Computed values

Q: What does DFT-PBEsol give for tetragonal Pd₂Ni₂Fe₇Mn₃ (P4mm, tetragonal) (remark: doubtful: the cells may be in different spin or electronic states, so their differences needn't come from the stated change)?
A: The volume per atom is 11.3 Å³/atom.

Task: estimate the DFT-r2SCAN result for rhombohedral LiGe₂ (R3̄m, rhombohedral) (+2% axial strain in the [0001] direction).
Answer: volume per atom 20.1 Å³/atom

Task: estimate the PET-MAD-S 1.6 (machine-learned potential) result for Ga5AlN3As3 (Cm).
Answer: volume per atom 16.2 Å³/atom

Task: estimate the DFT-HSE06 result for hexagonal Hf₂CAs (P6₃/mmc, hexagonal) (biaxial ε∥ = -1%, (0001) plane).
Answer: volume per atom 15.6 Å³/atom

Task: estimate the PET-OMAD-S (machine-learned potential) result for orthorhombic ordered PbS₀.₂₅Se₀.₅Te₀.₂₅ (F222, orthorhombic).
Answer: volume per atom 29.2 Å³/atom

Q: What does DFT-HSE06 give for Cd5HgS5Te (P3m1)?
A: The volume per atom is 27.1 Å³/atom.

Task: estimate the PET-OMAD-S+D3(BJ) (machine-learned potential) result for monoclinic C₆H₄N₂O₄ (P2₁/c, monoclinic) (3 GPa).
Answer: volume per atom 8.7 Å³/atom
In experiments on C6H4N2O4 (P21/c) at ambient pressure, the volume is 10.42 Å³/atom (diffraction).

Q: What does DFT-HSE06 give for rhombohedral Ni₂PtGe₄ (R3̄m, rhombohedral)?
A: The volume per atom is 15.2 Å³/atom.

Q: What does DFT (LDA) give for rhombohedral GaCuSi₂O₆ (R3, rhombohedral)?
A: The volume per atom is 8.7 Å³/atom.

Q: What does MACE-MPA-0 (machine-learned potential) give for cubic NbSnSrNaO₆ (F4̄3m, cubic)?
A: The volume per atom is 13.4 Å³/atom.

Task: estimate the HSE06+D3(BJ) result for monoclinic SnIrTe₄ (P2/m, monoclinic).
Answer: volume per atom 25.3 Å³/atom

Task: estimate the DFT-r2SCAN result for Ca2LiPt4Ge3 (P-4m2).
Answer: volume per atom 18.3 Å³/atom

Q: What does DFT-r2SCAN give for monoclinic Sn₃Ni₄Sb (Cm, monoclinic)?
A: The volume per atom is 17.0 Å³/atom.

Q: What does SevenNet-l3i5+D3(BJ) (machine-learned potential) give for C20H10Cl8O4 (P-1)?
A: The volume per atom is 12.8 Å³/atom.

Q: What does mBEEF give for LiLuF4 (I41/a)?
A: The volume per atom is 11.5 Å³/atom.

Q: What does LDA+SOC give for U2Zr (P6/mmm)?
A: The volume per atom is 19.5 Å³/atom.

Task: estimate the PET-MAD-S 1.6 (machine-learned potential) result for monoclinic Mg₂BaSi₂O₇ (C2/c, monoclinic) (biaxial ε∥ = +4.5%, (001) plane).
Answer: volume per atom 13.9 Å³/atom
Experimentally, unstrained Mg2BaSi2O7 (C2/c) has a volume of 13.19 Å³/atom (diffraction).

Q: What does DFT (LDA) give for tetragonal Cu₂PdFe (I4̄m2, tetragonal)?
A: The volume per atom is 11.9 Å³/atom.

Q: What does rev-vdW-DF2 give for rhombohedral Sc₂SnTe₄ (R3̄m, rhombohedral)?
A: The volume per atom is 32.1 Å³/atom.

Q: What does r²SCAN-L give for trigonal Ga₂Ag₇ (P3̄m1, trigonal) (+2% axial strain in the [0001] direction)?
A: The volume per atom is 17.7 Å³/atom.

Q: What does PET-OMat-S (machine-learned potential) give for tetragonal BiFeCu (P4/nmm, tetragonal)?
A: The volume per atom is 17.8 Å³/atom.

Q: What does DFT-PBEsol give for trigonal Co₄MoTa (P3̄m1, trigonal)?
A: The volume per atom is 11.9 Å³/atom.

Q: What does DFT-PBEsol give for cubic BiSc (P2₁3, cubic)?
A: The volume per atom is 24.7 Å³/atom.

Q: What does PET-OMAD-S (machine-learned potential) give for hexagonal Au₅W (P6̄2m, hexagonal) (biaxial ε∥ = +1.2%, (0001) plane)?
A: The volume per atom is 16.8 Å³/atom.